## rhombohedral PtIrBa$_6$(11$\bar{2}$0) [R$\bar{3}$], 7.6 Å film
hybrid DFT (HSE06) results
N(E) within ~0.2 eV of E$_F$: 0.829 states/eV per atom

## tetragonal VAu$_2$AgSe$_4$ [P$\bar{4}$2m]
hybrid DFT (HSE06) results
reciprocal of the direction-averaged inverse hole effective mass: 0.428 m_0

## tetragonal La$_5$CaS$_8$ [I$\bar{4}$]
optPBE-vdW results
N(E) within ~0.4 eV of E$_F$: 0.639 states/eV per atom

## chalcopyrite CuGaS2 [I-42d], Sn substituting for Ga, 1 in 8
AM05 results
remark: doubtful
total magnetic moment per cell: 0.083 μB
maximum local spin moment: 0.017 μB

## rhombohedral FeRuCrGe [R3m], neutral antisite Fe on the Cr sublattice (FeCr), 32-atom cell, from the pure elements
DFT (PBEsol) results
formation energy E$_f$: 0.09 eV

## δ-Al3Ni2 [P-3m1], Fe substituting for Al (11-fold site), 1 in 18
v2-sregTM results
N(E) within ~0.4 eV of E$_F$: 0.354 states/eV per atom
spin polarization near E$_F$: -6.61 %
total magnetic moment per cell: 3.45 μB
maximum local spin moment: 2.914 μB

## Cu10In5B5As2S18 [P1], middle pair
OFR2 results
remark: doubtful: it includes the strain energy of another functional's geometry
defect pairing energy (negative when pairing is favourable): -0.276 eV

## NaAlH4 [I41/a], (101) surface, 9.0 Å film
DFT (PBEsol) results
ionization energy: 5.39 eV

## orthorhombic Zn$_3$AgRh$_2$ [Cmmm], neutral Ag vacancy (VAg), 24-atom cell
DFT (r2SCAN) results
N(E) within ~0.4 eV of E$_F$: 0.255 states/eV per atom

## trigonal MoZrSe$_3$Te [P3m1], S-for-Se substitution (SSe) (site 3 of 3), 1 in 12
r2SCAN+rVV10 results
cell parameter a: 3.512 Å
unit-cell parameter c: 13.43 Å
average distance from the impurity site to the 3 nearest atoms: 2.502 Å
volume change per atom: -0.582 %

## orthorhombic UScCsSe$_5$ [Cmcm], neutral Sc interstitial ($\mathrm{Sc_{i}}$), 32-atom cell
DFT (PBEsol) results
N(E) within ~0.4 eV of E$_F$: 0.927 states/eV per atom
spin polarization near E$_F$: 74.27 %
total magnetic moment per cell: 10.67 μB
maximum local spin moment: 2.200 μB

## monoclinic WAs$_2$ [C2/m]
DFT (r2SCAN) results
cell parameter a: 9.076 Å
unit-cell parameter b: 3.349 Å
unit-cell parameter c: 7.711 Å
angle between the a and c axes of the conventional cell: 119.4 degrees
measured: a = 9.079, b = 3.318, c = 7.692 Å (on the paper's own axes)

## monoclinic Zn$_3$HgCdTe$_5$(0 1 0) [Cm], 8.8 Å film
HSE12s results
electron affinity: 3.49 eV

## fluorite-type HgF$_2$, In-for-Hg substitution (InHg), 1 in 16
DFT (r2SCAN) results
substitutional energy: -4.13 eV

## monoclinic PdTe$_5$(1 0 0) [P2/m], 15.3 Å film
r2SCAN+SOC results
N(E) within ~0.2 eV of E$_F$: 0.493 states/eV per atom

## trigonal Al$_2$Ti$_8$CN$_5$ [P$\bar{3}$m1], O-for-N substitution (ON) (site 3 of 3), 5% O
PBEsol+DMFT results
largest long-lived d-shell local moment in the paramagnetic state: 0.114 μB
largest instantaneous d-electron local moment: 1.537 μB

## monoclinic Sc$_5$MgN$_6$ [C2/m]
PET-OMAD-S (machine-learned potential) results
G$_{VRH}$: 128.1 GPa
Young's modulus (Voigt–Reuss–Hill average): 315.0 GPa
VRH Poisson's ratio: 0.230
longitudinal sound speed in the polycrystalline material: 9.361 km/s
aggregate shear-wave velocity V$_S$: 5.546 km/s
Debye temperature (elastic): 820.6 K

## monoclinic TiHf$_3$S$_2$Se$_6$ [C2]
HSE06+D3 results
volume: 24.1 Å^3/atom

## WSSe [Pmma], neutral Se vacancy, 24-atom cell, from the pure elements
r2SCAN+D3(BJ) results
formation energy E$_f$: 3.26 eV

## monoclinic Ru$_3$Ni$_2$Co$_2$ [Cm]
DFT (PBEsol) results
cell parameter a: 4.478 Å
unit-cell parameter b: 2.586 Å
unit-cell parameter c: 14.43 Å
crystallographic density D$_x$: 10.76 g/cm3
mean nearest-neighbour distance: 2.499 Å
mean bond length at the Ru site for 12-fold coordination: 2.582 Å

## orthorhombic Ru$_2$Nb$_2$CN [Imma]
DFT (r2SCAN) results
crystallographic density D$_x$: 9.458 g/cm3
mean nearest-neighbour distance: 2.081 Å
cell parameter a: 4.320 Å
unit-cell parameter b: 4.323 Å
unit-cell parameter c: 15.57 Å
mean bond length at the N site for 6-fold coordination: 2.168 Å

## cubic Bi$_4$GaIn$_3$ [P$\bar{4}$3m]
HISS results
N(E) within ~0.4 eV of E$_F$: 0.325 states/eV per atom

## tetragonal MgRbSb(1 0 0) [P4/nmm], 7.3 Å film
HSEsol+SOC results
remark: doubtful: it includes the strain energy of another functional's geometry
surface energy γ: 0.47 J m⁻²

## dehydroxylated pyrophyllite (Al$_2$Si$_4$O$_{11}$) [P$\bar{1}$], ultrathin sheet, 1 layer
r2SCAN+D3(BJ) results
cleavage energy: 0.25 J m⁻²